Computed values

compound; symmetry; case; method; remark; result; measured
chalcopyrite AgAlSe₂; -; antimony substituting for selenium (SbSe), 1 of 16 replaced; DFT (LDA); doubtful; theoretical width of the largest electronic gap close to E_F 0.405 eV; undoped AgAlSe2 (I-42d): band gap 2.7 eV (powder, diffuse reflectance)
C15 TiCo₂; Fd-3m, cubic; calcium substituting for titanium (CaTi), 1 of 8 replaced; BEEF-vdW; -; mean density of states in a window of roughly ±0.4 eV centred on E_F 1.460 states/eV per atom; -
Fe3Ni4; Immm; -; PET-OMat-S (machine-learned potential); without LO-TO splitting; highest phonon wavenumber at q = 0 (without LO–TO splitting) 277 cm^-1; -
(100) TaMnPt₂ surface; I4/mmm, tetragonal; 7.7 Å thick layer; DFT (LDA); doubtful: it includes the strain energy of another functional's geometry; E_surf 2.94 J/m²; -